Ge3O4 (Pbam), [100], [010] shear strain component = +3.38% | DFT (r2SCAN) | mean distance to the nearest neighbour: 1.927 Å | shortest distance from O to its first shell of neighbours: 1.891 Å | longest distance from O to its first shell of neighbours: 2.017 Å
RuNiSi (P4/nmm), on the lattice of PtNiSi | DFT (r2SCAN) | density of states within about 0.2 eV of the Fermi level: 0.500 states/eV per atom | spin polarisation near the Fermi level: -48.91 % | shear modulus (Hill average): 82.16 GPa | Young's modulus (Hill average): 216.7 GPa | elastic constant C11: 239.4 GPa | elastic constant C12: 180.0 GPa
TiZnCd2In3 (C2/m) | DFT (PBEsol) | volume: 21 Å³ per atom
In7GaP5Sb3 (R3m) | PET-MAD-S 1.6 (machine-learned potential) (remark: without LO-TO splitting) | highest zone-center phonon: 340 cm⁻¹
MoOs3 (Pmmn), (100) in-plane biaxial strain of -0.75% | DFT (r2SCAN) | longest distance from Mo to its first shell of neighbours: 2.749 Å | strain normal to the (100) plane: 0.440 %
montroydite (mercury oxide), +1.5% strain along the [100] axis, no transverse cell relaxation | r²SCAN+rVV10 | electron effective mass: 1.31 electron masses
RuGe2 (P4/mmm), in the RuSi2 lattice | DFT (r2SCAN) | elastic constant C33: 534.4 GPa | elastic constant C44: 54.63 GPa | Poisson's ratio (Hill average): 0.340 | longitudinal speed of sound in a polycrystal: 6.309 km/s | transverse speed of sound in a polycrystal: 3.106 km/s | elastic Debye temperature: 427.8 K
C18H12Br4 (P-1), under 4 GPa | HSE06+D3(BJ) | calculated band gap: 1.8 eV
Sn3S2Te4 (P3m1) | MS-PBEl | density of states within about 0.2 eV of the Fermi level: 0.264 states/eV per atom
W3Ta2NbAl2 (Pm) | DFT (PBEsol) | formation energy: -0.1 eV per atom
Pb5Ge2Sn3 (Imm2) | DFT (r2SCAN) | formation energy: 0.2 eV per atom
AgGaGeSe4 (I-4) | DFT (r2SCAN) | volume: 25 Å³ per atom
MnWB (P4/mbm) | HISS (remark: doubtful) | shear modulus (Hill average): 146.1 GPa | Young's modulus (Hill average): 351.1 GPa | elastic constant C11: 502.5 GPa | elastic constant C12: 130.8 GPa | elastic constant C13: 54.30 GPa | elastic constant C33: 335.2 GPa
TlSe-type InGaSe2, under 0.5 GPa | r²SCAN+D3(BJ) | volume: 25 Å³ per atom
Y4Co3Zn (Pmm2), (010) in-plane biaxial strain of +1% | DFT (r2SCAN) (remark: doubtful: it relaxed to a cell whose proportions differ from the given one's by over 8%) | density of states within about 0.2 eV of the Fermi level: 0.690 states/eV per atom | spin polarisation near the Fermi level: -25.06 % | largest spin moment on one atom: 1.602 μB | energy relative to the unstrained cell: 1.314 meV/atom | mean in-plane stress, positive in tension: 0.927 GPa
V2Si (I4/mcm) | DFT (r2SCAN) | volume: 13 Å³ per atom
CrGaB2O6 (R-3), parallel spins | DSH | largest spin moment on one atom: 2.952 μB
stillwellite-type barium borophosphate | LC-ωPBE | calculated band gap: 13.2 eV
SbN9 (R-3) | HSE06+D3 | lattice constant a: 7.204 Å | lattice constant c: 20.13 Å | density: 2.730 g/cm³ | mean distance to the nearest neighbour: 1.260 Å
Tl2LiMnH6 (P-3m1), under 6 GPa | HSE12s | largest spin moment on one atom: 1.748 μB
C12H8O4S4 (C222_1), (001) in-plane biaxial strain of -2.4% | HSE06+D3(BJ) | calculated smallest direct gap: 2.518 eV
C (carbon) (C2/m), under uniaxial strain of +0.5% in the [100] direction | DFT (PBEsol) | electron effective mass: 0.45 electron masses; vs experimental value: unstrained C (diamond, Fd-3m): electron mass = 0.386 m_e (single crystal, conductivity, time-resolved cyclotron resonance)
C17H10N5O8Te4 (P-1) | HSE12s | calculated smallest direct gap: 0.990 eV | hole mass (harmonic mean over directions): 0.916 m_e
BaVMnP2 (I-4m2), -2.25% biaxial strain in the (001) plane, other dimensions held | DFT (PBEsol) | density of states within about 0.2 eV of the Fermi level: 0.573 states/eV per atom | spin polarisation near the Fermi level: -20.92 % | largest spin moment on one atom: 1.394 μB | energy relative to the unstrained cell: 7.528 meV/atom | mean in-plane stress, positive in tension: -3.028 GPa
BaSbAs2 (C2/m) | SG4 | volume: 28 Å³ per atom
NiMn2NbO6 (P1) | DFT (PBEsol) | shear modulus (Hill average): 56.51 GPa | Young's modulus (Hill average): 151.1 GPa | largest spin moment on one atom: 3.587 μB | Poisson's ratio (Hill average): 0.337 | longitudinal speed of sound in a polycrystal: 6.328 km/s | transverse speed of sound in a polycrystal: 3.140 km/s
Li2Si3O7 (lithium trisilicate) (Pbcm), under uniaxial strain of -0.8% in the [100] direction | DFT (r2SCAN) | volume: 12 Å³ per atom; vs experimental value: unstrained Li2Si3O7 (Pbcm): volume = 11.95 Å³/atom (298 K, diffraction)
Ba4Ti3O10 (I4/mmm) | DFT (PBEsol) | electron effective mass: 0.63 electron masses
ScTa5 (C2/m) | DFT (PBEsol) | bulk modulus: 158 GPa
In3Ga2N5 (C2/m) | DFT (r2SCAN) | density: 8.054 g/cm³ | mean distance to the nearest neighbour: 2.184 Å | lattice constant a: 10.58 Å | lattice constant b: 3.165 Å | lattice constant c: 7.807 Å | β of the conventional cell: 119.2 °
PtRhNiAl3 (I4/mmm) | DFT (r2SCAN) | density of states within about 0.4 eV of the Fermi level: 0.365 states/eV per atom
tetragonal Nb5Ge3 | r²SCAN+D3(BJ)-ATM | density of states within about 0.4 eV of the Fermi level: 0.414 states/eV per atom